{"compound": "tetragonal RbTl2TaSe4", "space_group": "I-42m", "method": "r2SCAN+rVV10", "formation energy [eV per atom]": -0.90}
{"compound": "orthorhombic BaCuInSe3", "space_group": "Cmcm", "method": "hybrid DFT (HSE06)", "calculated least direct gap [eV]": 0.81}
{"compound": "GeS", "space_group": "Cmc21", "experiment": "GeS (orthorhombic layered, Pnma): band gap 1.69 eV (80 K, optical absorption)", "method": "r2SCAN+rVV10", "calculated band gap [eV]": 0.90}
{"compound": "cinnabar-type HgSe", "space_group": "P3_121", "experiment": "HgSe (F-43m): highest zone-centre phonon 133 cm⁻¹ (90 K, Raman scattering)", "method": "r2SCAN+rVV10", "remark": "without LO-TO splitting", "highest zone-center phonon [cm⁻¹]": 221}